Relaxed structures from a DFT study of Au on Nb's site in Nb2O5 (C2/c)

They can include metastable forms and reference structures, such as a clean host or a free molecule. Learned potentials proposed many of the starting structures, and made any amorphous part.

A periodic cell (AuNb47O120, charge +1, atomic moments summing to 0.8 μB), relaxed in r2SCAN with forces of up to 0.12 eV/Å left:
168
Lattice="-12.7944 0 -0.0595 -3.5454 7.3394 -10.813 -3.5454 -7.3394 -10.813" pbc="T T T"
O -17.467 -0.37 -20.971
O -7.382 0.405 -20.28
O -10.237 -0.369 -19.639
O -12.765 0.296 -19.143
O -15.648 -0.265 -18.753
O -11.756 -2.079 -18.256
O -18.17 0.411 -18.292
Nb -9.958 -1.187 -17.587
Nb -6.41 -1.233 -17.562
O -8.169 -0.458 -17.578
Nb -16.278 1.29 -17.576
Nb -12.737 1.275 -17.609
O -14.528 2.033 -17.606
O -17.372 -2.073 -16.974
O -17.363 2.809 -16.98
O -10.971 0.367 -16.932
O -13.504 -0.265 -16.466
O -7.108 -2.74 -16.416
O -7.097 2.168 -16.429
O -9.944 -2.168 -16.051
O -16.333 0.283 -16.068
O -9.935 2.729 -16.059
O -12.466 -2.794 -15.561
O -6.061 -0.354 -15.554
O -12.459 2.098 -15.556
O -8.879 -4.438 -14.878
Nb -10.669 -3.71 -14.889
Nb -7.094 -3.73 -14.867
O -15.272 -1.985 -14.914
Nb -17.065 -1.275 -14.917
Nb -13.492 -1.246 -14.936
O -8.878 0.466 -14.883
Nb -10.661 1.205 -14.879
Nb -7.091 1.186 -14.892
O -15.275 2.9 -14.921
Nb -17.057 3.628 -14.925
Nb -13.491 3.642 -14.901
O -5.285 -2.816 -14.21
O -11.682 -0.355 -14.234
O -5.289 2.085 -14.219
O -11.688 4.541 -14.229
O -14.202 0.286 -13.758
O -14.21 -4.625 -13.707
O -7.802 -2.171 -13.721
O -7.811 2.724 -13.723
O -14.209 5.172 -13.727
O -17.052 -5.176 -13.392
O -10.662 -2.715 -13.356
O -17.053 -0.284 -13.388
O -17.065 4.606 -13.393
O -10.66 2.184 -13.346
O -13.179 -2.065 -12.883
O -13.178 2.814 -12.857
O -6.775 -4.534 -12.834
O -6.774 0.357 -12.846
O -6.788 5.249 -12.845
Nb -11.366 -6.108 -12.197
Nb -7.804 -6.078 -12.17
O -9.595 -5.345 -12.184
Nb -14.152 -3.569 -12.217
Nb -4.975 -3.648 -12.157
O -15.971 -2.946 -12.185
Nb -7.782 -1.185 -12.187
Nb -11.343 -1.145 -12.219
O -9.572 -0.441 -12.187
Nb -14.2 1.27 -12.221
Nb -4.979 1.27 -12.17
O -15.985 1.99 -12.224
Nb -11.392 3.737 -12.176
Nb -7.812 3.707 -12.186
O -9.596 4.439 -12.18
Nb -4.998 6.148 -12.167
Nb -14.237 6.181 -12.2
O -12.388 0.364 -11.554
O -12.484 -4.589 -11.51
O -5.99 -2.099 -11.513
O -6.003 2.806 -11.516
O -12.42 5.275 -11.51
O -14.983 -5.344 -11.094
O -14.908 -0.29 -11.063
O -14.932 4.615 -11.051
O -8.516 -2.725 -11.031
O -8.524 2.166 -11.023
O -8.522 7.065 -11.018
O -11.36 -7.058 -10.65
O -11.386 -2.177 -10.691
O -11.374 2.733 -10.656
O -4.902 -4.646 -10.63
O -4.969 0.28 -10.638
O -4.976 5.169 -10.63
O -13.914 -2.841 -10.171
O -13.891 2.076 -10.175
O -7.451 -5.246 -10.143
O -7.487 -0.362 -10.145
O -7.499 4.531 -10.14
Nb -5.606 -6.196 -9.466
O -10.294 -4.433 -9.511
Nb -12.06 -3.677 -9.528
Nb -8.489 -3.722 -9.503
O -3.902 -1.985 -9.464
Nb -14.915 -1.261 -9.521
Nb -5.687 -1.254 -9.466
O -10.301 0.453 -9.5
Nb -12.084 1.182 -9.497
Nb -8.513 1.181 -9.49
O -3.905 2.903 -9.46
Nb -14.908 3.617 -9.528
Nb -5.692 3.626 -9.468
O -10.314 5.377 -9.48
Nb -12.111 6.09 -9.479
Nb -8.516 6.073 -9.486
Au -14.832 -6.133 -9.305
O -13.106 -0.368 -8.857
O -13.078 -5.279 -8.838
O -6.704 -2.804 -8.823
O -6.715 2.084 -8.817
O -13.117 4.529 -8.842
O -2.867 -4.591 -8.345
O -9.225 -2.176 -8.332
O -2.837 0.278 -8.303
O -9.239 2.723 -8.325
O -2.849 5.167 -8.296
O -12.081 -2.73 -7.975
O -12.084 2.164 -7.962
O -5.667 -5.169 -7.949
O -5.68 -0.276 -7.93
O -5.688 4.609 -7.931
O -8.188 -4.522 -7.451
O -14.599 -2.086 -7.477
O -14.608 2.809 -7.474
O -8.204 0.36 -7.445
Nb -6.39 -3.632 -6.785
Nb -2.825 -3.615 -6.753
O -4.6 -2.896 -6.779
Nb -12.796 -1.174 -6.804
Nb -9.221 -1.189 -6.802
O -11.01 -0.461 -6.808
Nb -6.408 1.268 -6.77
Nb -2.835 1.268 -6.77
O -4.62 1.991 -6.766
Nb -12.801 3.711 -6.805
Nb -9.233 3.709 -6.793
O -11.018 4.44 -6.796
O -13.825 0.362 -6.157
O -7.417 -2.089 -6.122
O -7.43 2.812 -6.117
O -9.944 -2.717 -5.624
O -3.557 -0.276 -5.603
O -9.952 2.183 -5.615
O -12.794 -2.169 -5.276
O -12.806 2.727 -5.271
O -6.399 0.283 -5.235
O -2.528 -2.815 -4.755
O -8.918 -0.354 -4.748
O -2.528 2.08 -4.717
O -5.334 -1.988 -4.075
Nb -7.12 -1.268 -4.085
Nb -3.549 -1.259 -4.072
O -11.727 0.455 -4.111
Nb -13.513 1.173 -4.11
Nb -9.943 1.181 -4.089
O -1.75 -0.366 -3.407
O -8.143 2.095 -3.415
O -4.263 0.277 -2.896
O -7.113 -0.284 -2.537
O -9.639 0.361 -2.052
O -12.47 -0.458 -1.45
O -2.452 0.362 -0.693

A periodic cell (AuNb47O120, charge +3, atomic moments summing to 0.9 μB), relaxed in r2SCAN:
168
Lattice="-12.7944 0 -0.0595 -3.5454 7.3394 -10.813 -3.5454 -7.3394 -10.813" pbc="T T T"
O -17.51 -0.334 -20.962
O -7.433 0.294 -20.166
O -10.237 -0.395 -19.575
O -12.754 0.298 -19.154
O -15.65 -0.23 -18.758
O -11.786 -2.082 -18.267
O -18.141 0.371 -18.243
Nb -16.251 1.397 -17.652
Nb -12.711 1.268 -17.616
O -14.508 2.085 -17.648
Nb -6.448 -1.273 -17.539
Nb -9.969 -1.229 -17.54
O -8.199 -0.468 -17.538
O -17.376 -2.057 -16.976
O -17.366 2.831 -16.973
O -10.99 0.347 -16.924
O -13.541 -0.245 -16.501
O -7.126 -2.758 -16.406
O -7.121 2.191 -16.399
O -16.281 0.378 -16.097
O -9.931 2.71 -16.086
O -9.93 -2.18 -15.995
O -12.47 -2.778 -15.568
O -6.06 -0.338 -15.571
O -12.462 2.101 -15.559
Nb -13.497 -1.203 -14.961
Nb -16.994 -1.088 -15.04
O -8.942 -4.489 -14.9
Nb -7.202 -3.796 -14.877
Nb -10.743 -3.704 -14.878
O -15.268 -1.959 -14.947
O -8.884 0.469 -14.86
Nb -10.659 1.235 -14.877
Nb -7.107 1.2 -14.877
O -15.278 2.904 -14.917
Nb -17.051 3.637 -14.908
Nb -13.493 3.647 -14.897
O -5.228 -2.777 -14.28
O -11.676 -0.354 -14.224
O -5.291 2.096 -14.209
O -11.699 4.548 -14.221
O -14.197 0.303 -13.774
O -14.252 -4.643 -13.676
O -7.754 -2.205 -13.708
O -7.812 2.728 -13.703
O -14.231 5.174 -13.728
O -17.044 -5.186 -13.387
O -17.055 -0.27 -13.417
O -17.052 4.623 -13.372
O -10.684 -2.728 -13.338
O -10.662 2.199 -13.339
O -6.741 -4.524 -12.859
O -13.191 -2.05 -12.929
O -6.762 0.334 -12.836
O -13.182 2.819 -12.849
O -6.791 5.268 -12.811
Nb -4.94 -3.453 -12.545
Nb -14.117 -3.514 -12.252
Nb -11.374 -6.117 -12.196
O -9.587 -5.35 -12.159
O -15.98 -2.876 -12.242
Nb -7.77 -1.197 -12.174
Nb -11.323 -1.113 -12.233
O -9.55 -0.444 -12.179
Nb -14.204 1.272 -12.22
Nb -4.987 1.283 -12.16
O -15.988 1.984 -12.223
Nb -11.405 3.748 -12.162
Nb -7.824 3.716 -12.169
O -9.605 4.448 -12.161
Nb -4.988 6.147 -12.152
Nb -14.247 6.172 -12.196
Nb -7.797 -6.061 -12.135
O -12.383 0.367 -11.567
O -5.915 -6.897 -11.466
O -12.564 -4.608 -11.512
O -5.953 -2.183 -11.494
O -6.008 2.809 -11.499
O -12.442 5.291 -11.505
O -14.901 -0.303 -11.074
O -8.521 -2.733 -11.034
O -8.525 2.159 -11.02
O -14.95 4.609 -11.045
O -8.453 7.103 -10.957
O -15.624 -5.123 -10.92
O -4.097 -4.836 -10.724
O -11.448 -2.189 -10.721
O -11.383 -7.035 -10.638
O -4.961 0.255 -10.649
O -11.391 2.736 -10.649
O -5.007 5.187 -10.604
O -7.299 -5.166 -10.17
O -13.98 -2.892 -10.195
O -7.474 -0.384 -10.165
O -13.901 2.066 -10.174
O -7.525 4.523 -10.117
Nb -12.075 -3.683 -9.562
O -10.299 -4.43 -9.535
Nb -8.492 -3.71 -9.499
O -3.901 -2.025 -9.464
Nb -14.927 -1.265 -9.525
Nb -5.672 -1.25 -9.454
O -10.308 0.444 -9.515
Nb -12.092 1.18 -9.491
Nb -8.517 1.162 -9.496
O -3.928 2.898 -9.457
Nb -14.928 3.606 -9.527
O -10.369 5.378 -9.525
Nb -8.596 6.024 -9.466
Nb -12.19 6.118 -9.472
Nb -5.675 -6.314 -9.421
Nb -5.71 3.623 -9.45
Au -14.942 -6.166 -9.217
O -13.117 -0.383 -8.869
O -13.162 -5.263 -8.831
O -6.708 -2.788 -8.817
O -6.726 2.073 -8.816
O -13.146 4.536 -8.832
O -9.223 -2.19 -8.342
O -2.857 0.265 -8.309
O -9.255 2.705 -8.334
O -2.872 5.146 -8.284
O -2.943 -4.628 -8.248
O -5.653 -5.13 -8.016
O -12.105 -2.743 -8.006
O -12.099 2.155 -7.955
O -5.667 -0.274 -7.924
O -5.711 4.59 -7.897
O -8.175 -4.532 -7.476
O -14.608 -2.089 -7.487
O -8.204 0.345 -7.452
O -14.623 2.798 -7.466
Nb -6.39 -3.626 -6.803
O -4.615 -2.859 -6.765
Nb -12.807 -1.182 -6.815
Nb -9.23 -1.198 -6.803
O -11.017 -0.476 -6.83
Nb -6.422 1.268 -6.766
Nb -2.852 1.255 -6.774
O -4.63 1.988 -6.76
Nb -12.822 3.705 -6.799
Nb -9.261 3.682 -6.799
O -11.038 4.428 -6.811
Nb -2.849 -3.578 -6.707
O -13.838 0.353 -6.15
O -7.425 -2.102 -6.112
O -7.451 2.808 -6.118
O -9.953 -2.716 -5.623
O -3.569 -0.273 -5.581
O -9.973 2.19 -5.592
O -12.804 -2.172 -5.283
O -12.83 2.725 -5.259
O -6.414 0.275 -5.234
O -8.933 -0.351 -4.751
O -2.537 -2.807 -4.734
O -2.553 2.078 -4.703
Nb -7.127 -1.266 -4.083
O -11.748 0.43 -4.112
Nb -13.522 1.153 -4.125
Nb -9.966 1.163 -4.077
O -5.345 -1.983 -4.044
Nb -3.562 -1.248 -4.045
O -1.754 -0.368 -3.388
O -8.183 2.096 -3.397
O -4.251 0.286 -2.854
O -7.13 -0.273 -2.527
O -9.657 0.361 -2.044
O -12.473 -0.42 -1.396

A periodic cell (AuNb19O50, charge -4), relaxed in r2SCAN with forces of up to 0.28 eV/Å left:
70
Lattice="6.3972 -7.3394 0.0298 -7.8231 -2.4465 5.3619 -4.9713 -7.3394 -5.4214" pbc="T T T"
Nb -0.629 -13.517 -4.066
O -5.529 -7.136 -4.083
Nb -3.549 -11.1 -4.021
Au -3.537 -6.134 -4.008
O -1.758 -15.048 -3.353
O -1.709 -10.156 -3.424
O 2.068 -11.708 -2.943
O -4.227 -9.491 -2.891
O -0.635 -12.538 -2.461
O -7.081 -10.039 -2.528
O -0.728 -7.603 -2.49
O -3.198 -11.825 -2.062
O 3.177 -9.379 -1.972
O -3.224 -6.995 -1.789
O -6.043 -12.547 -1.404
Nb -1.451 -11.055 -1.388
Nb -7.813 -8.494 -1.385
Nb -4.354 -13.567 -1.285
Nb 2.098 -10.966 -1.336
O 0.323 -10.214 -1.333
Nb -4.23 -8.534 -1.333
O -6.035 -7.794 -1.31
Nb -1.443 -6.072 -1.321
Nb 2.147 -6.048 -1.327
O 0.372 -5.352 -1.282
O -8.797 -11.907 -0.79
O -2.449 -14.305 -0.665
O -2.432 -9.43 -0.665
O 3.942 -6.956 -0.683
O -2.45 -4.513 -0.677
O -5.14 -15.003 -0.609
O -4.953 -10.071 -0.158
O 1.448 -7.657 -0.228
O -4.957 -5.172 -0.2
O 1.44 -2.748 -0.155
O -7.793 -9.486 0.148
O -7.788 -14.392 0.169
O -1.388 -11.916 0.213
O -1.373 -7.054 0.234
O -1.414 -2.185 0.178
O -10.256 -10.278 0.544
O -3.968 -12.627 0.681
O -3.945 -7.7 0.741
O 2.42 -5.264 0.677
O -3.93 -2.768 0.726
O -6.769 -11.744 1.279
Nb -8.612 -11.011 1.307
Nb -2.126 -8.635 1.326
O -6.741 -6.879 1.328
Nb -8.556 -6.149 1.331
O -0.385 -4.405 1.332
Nb -5.006 -11.077 1.37
O -0.337 -9.329 1.403
Nb 1.433 -8.51 1.39
Nb -4.984 -6.143 1.363
Nb -2.184 -3.688 1.356
O -3.16 -10.14 2.007
O -3.137 -5.257 2
O -9.375 -7.628 2.115
O 0.76 -6.942 2.389
O -5.698 -9.501 2.493
O -5.646 -4.638 2.521
O -8.518 -5.106 2.849
O -2.145 -7.606 2.851
O -4.646 -6.978 3.38
O -4.653 -2.08 3.382
O -1.068 -10.246 4.02
Nb -2.774 -6.069 4.043
Nb -2.852 -10.961 4.056
Nb -5.68 -3.607 4.094

A periodic cell (AuNb47O120, charge -4), relaxed in r2SCAN:
168
Lattice="-12.7944 0 -0.0595 -3.5454 7.3394 -10.813 -3.5454 -7.3394 -10.813" pbc="T T T"
O -7.705 0.192 -20.312
O -10.337 -0.351 -19.591
O -12.842 0.277 -19.113
O -15.641 -0.284 -18.737
O -11.763 -2.087 -18.261
O -18.138 0.342 -18.064
Nb -6.373 -1.17 -17.564
Nb -9.949 -1.136 -17.626
Nb -16.348 1.268 -17.596
Nb -12.785 1.262 -17.572
O -8.169 -0.444 -17.549
O -14.547 1.994 -17.508
O -17.363 -2.097 -16.94
O -10.955 0.385 -16.929
O -17.36 2.834 -16.936
O -7.095 -2.732 -16.413
O -13.453 -0.275 -16.392
O -7.079 2.156 -16.414
O -9.957 -2.169 -16.098
O -16.321 0.287 -16.023
O -9.927 2.736 -16.029
O -12.459 -2.829 -15.589
O -6.08 -0.381 -15.48
O -12.451 2.107 -15.534
O -8.856 -4.443 -14.91
Nb -10.636 -3.696 -14.919
Nb -7.073 -3.707 -14.875
O -15.272 -2.001 -14.933
Nb -13.475 -1.314 -14.863
Nb -17.043 -1.245 -14.913
O -8.866 0.462 -14.883
Nb -10.659 1.199 -14.888
Nb -7.087 1.182 -14.87
O -15.282 2.914 -14.881
Nb -17.068 3.646 -14.906
Nb -13.499 3.656 -14.881
O -11.664 -0.342 -14.276
O -5.286 -2.799 -14.208
O -5.28 2.087 -14.199
O -11.65 4.511 -14.245
O -14.102 -4.515 -13.899
O -7.817 -2.165 -13.728
O -14.218 0.286 -13.739
O -7.795 2.741 -13.714
O -14.15 5.154 -13.717
O -17.069 -5.139 -13.425
O -10.619 -2.731 -13.379
O -17.051 -0.276 -13.364
O -17.068 4.626 -13.367
O -10.629 2.157 -13.334
O -13.126 -2.026 -12.921
O -13.158 2.792 -12.853
O -6.789 -4.516 -12.841
O -6.788 0.367 -12.823
O -6.785 5.281 -12.825
O -16.014 -2.787 -12.256
Nb -11.378 -6.068 -12.204
Nb -7.82 -6.041 -12.19
O -9.604 -5.316 -12.224
Nb -4.945 -3.593 -12.167
Nb -11.446 -1.216 -12.211
Nb -7.852 -1.178 -12.189
O -9.607 -0.462 -12.233
Nb -14.193 1.265 -12.207
Nb -4.981 1.262 -12.161
O -15.99 1.987 -12.201
Nb -11.35 3.7 -12.184
Nb -7.789 3.731 -12.177
O -9.567 4.447 -12.19
Nb -14.183 6.21 -12.172
Nb -14.311 -3.799 -12.147
Nb -4.977 6.19 -12.146
O -12.346 5.224 -11.604
O -15.081 -5.244 -11.483
O -12.396 -4.536 -11.528
O -6.006 -2.076 -11.514
O -12.397 0.382 -11.536
O -6.002 2.809 -11.516
O -14.927 4.58 -11.085
O -8.526 -2.703 -11.011
O -14.901 -0.277 -11.027
O -8.522 2.166 -11.034
O -8.539 7.08 -11.035
O -11.329 -7.04 -10.668
O -11.34 -2.131 -10.658
O -4.977 5.136 -10.657
O -4.966 -4.602 -10.642
O -4.976 0.29 -10.622
O -11.349 2.728 -10.634
O -13.781 6.815 -10.287
O -7.562 -5.24 -10.183
O -13.92 -2.848 -10.189
O -13.886 2.095 -10.156
O -7.499 -0.356 -10.145
O -7.498 4.54 -10.142
Au -14.931 -6.175 -9.492
Nb -5.645 -6.169 -9.498
O -10.297 -4.422 -9.499
Nb -12.107 -3.723 -9.496
Nb -8.523 -3.724 -9.482
O -3.913 -1.968 -9.48
Nb -14.905 -1.291 -9.506
Nb -5.707 -1.275 -9.483
O -10.298 0.454 -9.492
Nb -12.089 1.188 -9.502
Nb -8.521 1.187 -9.495
O -3.908 2.911 -9.458
Nb -5.695 3.638 -9.472
Nb -14.916 3.653 -9.524
O -10.305 5.365 -9.523
Nb -12.134 6.112 -9.499
Nb -8.544 6.103 -9.489
O -13.113 -0.35 -8.858
O -6.709 -2.807 -8.821
O -6.711 2.086 -8.832
O -13.089 4.508 -8.841
O -12.915 -5.196 -8.696
O -2.933 -4.413 -8.365
O -9.23 2.745 -8.364
O -9.233 -2.152 -8.312
O -2.84 0.279 -8.304
O -2.791 5.182 -8.306
O -12.069 -2.663 -7.98
O -5.687 -0.276 -7.952
O -12.075 2.155 -7.953
O -5.662 -5.166 -7.897
O -5.67 4.63 -7.946
O -14.586 -2.048 -7.473
O -8.2 0.374 -7.455
O -14.599 2.805 -7.466
O -8.222 -4.535 -7.445
Nb -6.356 -3.672 -6.793
Nb -2.821 -3.644 -6.783
Nb -12.779 -1.194 -6.805
Nb -9.206 -1.181 -6.772
O -11 -0.445 -6.782
Nb -6.396 1.262 -6.785
Nb -2.823 1.26 -6.768
O -4.61 1.993 -6.786
Nb -12.801 3.721 -6.812
Nb -9.226 3.715 -6.812
O -11.011 4.44 -6.803
O -4.622 -2.872 -6.721
O -13.815 0.369 -6.152
O -7.414 2.809 -6.156
O -7.423 -2.094 -6.129
O -9.927 2.132 -5.713
O -9.956 -2.713 -5.616
O -3.544 -0.268 -5.604
O -6.374 0.281 -5.253
O -12.782 2.721 -5.283
O -12.781 -2.151 -5.248
O -2.515 -2.776 -4.658
O -8.899 -0.344 -4.742
O -2.515 2.088 -4.727
O -5.335 -1.976 -4.064
Nb -7.143 -1.266 -4.091
Nb -3.559 -1.253 -4.061
O -11.715 0.47 -4.099
Nb -13.505 1.175 -4.121
Nb -9.946 1.264 -4.103
O -8.087 2.08 -3.462
O -1.738 -0.348 -3.385
O -4.266 0.296 -2.911
O -7.108 -0.282 -2.55
O -9.623 0.386 -2.079
O -12.441 -0.471 -1.457
O -2.488 0.379 -0.724

A periodic cell (AuNb19O50, charge -3, atomic moments summing to 1 μB), relaxed in r2SCAN with forces of up to 0.16 eV/Å left:
70
Lattice="6.3972 -7.3394 0.0298 -7.8231 -2.4465 5.3619 -4.9713 -7.3394 -5.4214" pbc="T T T"
Au -4.168 -6.197 -4.397
Nb -3.527 -11.081 -4.073
Nb -0.621 -13.537 -4.038
O -5.588 -7.333 -3.576
O -1.791 -15.027 -3.374
O -1.73 -10.151 -3.444
O 2.052 -11.892 -2.928
O -4.226 -9.549 -2.898
O -7.082 -10.005 -2.568
O -0.694 -12.493 -2.531
O -0.722 -7.619 -2.496
O -3.193 -11.84 -2.04
O 3.157 -9.42 -2.018
O -3.226 -6.981 -1.854
Nb -4.274 -13.453 -1.388
O -6.048 -12.627 -1.411
Nb -1.451 -10.969 -1.363
Nb 2.12 -10.995 -1.386
O 0.351 -10.228 -1.369
Nb -7.816 -8.466 -1.392
Nb -4.263 -8.49 -1.41
Nb -1.489 -6.076 -1.385
Nb 2.134 -6.054 -1.316
O 0.368 -5.38 -1.299
O -6.057 -7.803 -1.139
O -8.825 -11.887 -0.789
O -2.333 -14.209 -0.733
O -2.463 -9.395 -0.703
O -2.457 -4.505 -0.696
O 3.982 -6.976 -0.647
O -4.754 -14.893 -0.392
O -4.965 -10.049 -0.216
O 1.456 -7.665 -0.233
O -4.97 -5.166 -0.212
O 1.422 -2.779 -0.208
O -7.793 -14.423 0.141
O -7.869 -9.468 0.139
O -1.435 -2.18 0.146
O -1.375 -11.878 0.192
O -1.406 -7.031 0.202
O -10.325 -10.28 0.548
O -3.939 -12.543 0.667
O -3.952 -7.687 0.716
O 2.443 -5.289 0.699
O -3.951 -2.796 0.686
O -6.794 -11.725 1.24
Nb -8.647 -10.979 1.287
Nb -5.028 -11.033 1.313
Nb -2.15 -8.581 1.322
Nb -8.596 -6.166 1.303
Nb -4.999 -6.142 1.342
O -0.373 -4.41 1.34
Nb -2.16 -3.693 1.339
O -0.362 -9.319 1.362
Nb 1.423 -8.57 1.353
O -6.761 -6.844 1.359
O -3.174 -10.108 1.996
O -3.148 -5.245 1.997
O -9.426 -7.62 2.074
O 0.72 -6.979 2.396
O -5.685 -9.5 2.499
O -5.654 -4.618 2.517
O -8.493 -5.09 2.811
O -2.116 -7.604 2.873
O -4.644 -6.982 3.37
O -4.675 -2.069 3.356
Nb -2.873 -10.986 3.998
Nb -2.827 -6.057 4.028
O -1.092 -10.204 4.095
Nb -5.69 -3.582 4.065

A periodic cell (AuNb19O50, charge +4), relaxed in HSE06 with forces of up to 0.20 eV/Å left:
70
Lattice="6.3972 -7.3394 0.0298 -7.8231 -2.4465 5.3619 -4.9713 -7.3394 -5.4214" pbc="T T T"
Nb -3.438 -11.022 -4.089
Nb -0.721 -13.629 -3.962
O -5.355 -6.961 -3.851
Au -3.611 -6.116 -3.671
O -1.735 -15.026 -3.268
O -1.708 -10.099 -3.348
O -4.214 -9.533 -2.837
O 2.047 -11.982 -2.697
O -0.718 -12.454 -2.608
O -7.14 -10.039 -2.6
O -0.704 -7.574 -2.542
O -3.221 -11.889 -2.108
O 3.193 -9.451 -1.969
O -3.225 -6.987 -1.952
Nb -4.171 -13.304 -1.418
O -6.028 -12.735 -1.433
Nb -1.362 -10.964 -1.36
Nb -7.891 -8.579 -1.355
O 0.391 -10.299 -1.264
Nb -4.292 -8.655 -1.309
O -6.109 -7.995 -1.259
Nb 2.242 -6.057 -1.309
Nb -1.337 -6.032 -1.316
O 0.44 -5.402 -1.299
Nb 2.196 -10.914 -1.191
O -2.648 -14.435 -0.662
O -8.796 -11.965 -0.719
O -2.462 -9.484 -0.702
O -2.401 -4.52 -0.652
O 4.074 -6.918 -0.617
O -4.953 -10.127 -0.133
O -4.948 -5.176 -0.111
O 1.511 -2.59 -0.085
O -5.706 -14.864 0.034
O 1.549 -7.533 -0.037
O -6.954 -14.636 0.073
O -1.524 -12.032 0.076
O -8.072 -9.585 0.14
O -1.443 -7.071 0.115
O -1.387 -2.089 0.13
O -4.031 -12.652 0.645
O -3.951 -7.706 0.647
O -10.495 -10.035 0.696
O 2.671 -5.124 0.658
O -3.925 -2.764 0.653
Nb -2.006 -3.535 1.245
O -0.364 -9.253 1.291
Nb -2.162 -8.586 1.295
O -6.839 -6.868 1.252
Nb -5.07 -6.25 1.283
Nb -8.617 -6.142 1.277
O -0.267 -4.306 1.316
O -6.71 -11.739 1.418
Nb -8.442 -11.071 1.394
Nb -4.923 -11.065 1.399
Nb 1.379 -8.585 1.389
O -3.153 -10.139 2.008
O -9.658 -7.692 2.031
O -3.084 -5.178 1.969
O -5.667 -4.702 2.492
O -5.606 -9.529 2.595
O 0.715 -7.107 2.627
O -2.138 -7.606 2.786
O -8.577 -5.163 2.754
O -4.588 -6.987 3.332
O -4.677 -2.165 3.334
Nb -2.828 -5.868 3.651
Nb -5.661 -3.7 3.936
Nb -2.816 -10.903 3.972
O -1.04 -10.327 3.965

A periodic cell (AuNb19O50, charge +3, net moment 1 μB), relaxed in HSE06 with forces of up to 0.16 eV/Å left:
70
Lattice="6.3972 -7.3394 0.0298 -7.8231 -2.4465 5.3619 -4.9713 -7.3394 -5.4214" pbc="T T T"
Nb -3.445 -11.037 -4.093
Nb -0.681 -13.64 -3.967
O -5.318 -6.997 -3.893
Au -3.555 -6.18 -3.712
O -1.725 -15.013 -3.302
O -1.733 -10.106 -3.342
O -4.226 -9.565 -2.819
O 2.083 -12.027 -2.703
O -0.693 -12.456 -2.617
O -7.124 -10.023 -2.615
O -0.714 -7.559 -2.534
O -3.218 -11.913 -2.095
O 3.159 -9.457 -1.995
O -3.196 -7.015 -1.974
Nb -4.17 -13.32 -1.405
O -6.031 -12.73 -1.419
Nb -1.37 -10.957 -1.375
Nb -7.861 -8.571 -1.358
O 0.387 -10.314 -1.272
Nb -4.303 -8.659 -1.305
O -6.077 -7.931 -1.313
Nb 2.24 -6.058 -1.285
Nb -1.341 -6.028 -1.306
O 0.44 -5.402 -1.285
Nb 2.186 -10.95 -1.224
O -8.794 -11.952 -0.705
O -2.449 -9.477 -0.696
O -2.415 -4.523 -0.658
O -2.646 -14.431 -0.646
O 4.073 -6.924 -0.618
O -4.961 -10.102 -0.121
O -4.957 -5.154 -0.081
O 1.483 -2.696 -0.13
O -5.665 -14.905 -0.004
O 1.539 -7.538 -0.034
O -6.912 -14.666 0.058
O -1.532 -12.029 0.066
O -7.865 -9.548 0.117
O -1.45 -7.062 0.12
O -1.405 -2.102 0.098
O -3.932 -2.764 0.648
O -4.058 -12.651 0.657
O -10.393 -10.113 0.666
O -3.962 -7.679 0.667
O 2.681 -5.145 0.668
Nb -2.014 -3.53 1.238
O -0.371 -9.237 1.301
Nb -2.192 -8.592 1.309
O -6.837 -6.832 1.276
Nb -5.074 -6.209 1.332
Nb -8.632 -6.134 1.267
O -0.29 -4.319 1.324
O -6.797 -11.675 1.36
Nb -5.044 -11.086 1.398
Nb -8.627 -10.971 1.352
Nb 1.381 -8.602 1.391
O -3.159 -10.126 2.018
O -9.629 -7.707 2.016
O -3.084 -5.17 1.986
O -5.609 -9.528 2.613
O 0.716 -7.113 2.635
O -5.632 -4.675 2.581
O -2.142 -7.593 2.788
O -8.593 -5.159 2.752
O -4.657 -2.143 3.35
O -4.579 -6.987 3.359
Nb -2.828 -5.855 3.672
Nb -2.832 -10.903 3.943
O -1.057 -10.311 3.986
Nb -5.672 -3.639 4.037

A periodic cell (AuNb19O50, charge +2), relaxed in HSE06 with forces of up to 0.50 eV/Å left:
70
Lattice="6.3972 -7.3394 0.0298 -7.8231 -2.4465 5.3619 -4.9713 -7.3394 -5.4214" pbc="T T T"
Nb -3.467 -11.031 -4.082
Nb -0.656 -13.581 -4.028
O -5.322 -6.972 -3.931
Au -3.577 -6.124 -3.785
O -1.7 -14.984 -3.335
O -1.741 -10.091 -3.347
O -4.227 -9.551 -2.819
O 2.074 -11.996 -2.729
O -0.699 -12.438 -2.626
O -7.117 -10.022 -2.617
O -0.725 -7.548 -2.563
O -3.234 -11.925 -2.077
O 3.157 -9.462 -1.984
O -3.21 -6.992 -2.021
Nb -4.186 -13.345 -1.369
O -6.017 -12.704 -1.422
Nb -1.376 -10.968 -1.39
Nb -7.839 -8.549 -1.385
O 0.383 -10.318 -1.271
Nb -4.271 -8.603 -1.328
O -6.057 -7.915 -1.323
Nb 2.212 -6.074 -1.294
Nb -1.372 -6.044 -1.324
O 0.414 -5.412 -1.304
Nb 2.179 -10.957 -1.232
O -8.796 -11.983 -0.676
O -2.448 -9.475 -0.71
O -2.432 -4.545 -0.658
O -2.61 -14.422 -0.646
O 4.022 -6.974 -0.627
O -5.677 -14.965 -0.097
O -4.95 -10.075 -0.127
O -4.925 -5.148 -0.057
O 1.466 -2.685 -0.113
O 1.517 -7.536 -0.035
O -7.049 -14.561 0.055
O -1.514 -12.024 0.065
O -7.859 -9.539 0.086
O -1.448 -7.078 0.101
O -1.429 -2.171 0.107
O -10.394 -10.081 0.624
O -4.027 -12.623 0.659
O -3.943 -7.676 0.67
O 2.666 -5.125 0.658
O -3.93 -2.773 0.665
Nb -8.606 -10.975 1.329
O -0.352 -9.239 1.307
Nb -2.182 -8.619 1.319
O -6.786 -6.802 1.31
Nb -8.584 -6.138 1.272
O -0.304 -4.327 1.338
Nb -2.075 -3.655 1.314
O -6.792 -11.641 1.358
Nb -5.008 -11.066 1.371
Nb 1.402 -8.597 1.4
Nb -4.999 -6.184 1.381
O -3.166 -10.134 2.008
O -9.635 -7.676 1.974
O -3.075 -5.229 2.077
O -5.624 -9.528 2.598
O 0.728 -7.117 2.647
O -5.616 -4.664 2.608
O -2.127 -7.603 2.773
O -8.589 -5.167 2.759
O -4.644 -2.129 3.342
O -4.579 -7.016 3.389
Nb -2.793 -5.984 3.885
Nb -2.86 -10.967 4.003
O -1.069 -10.341 3.978
Nb -5.694 -3.604 4.053
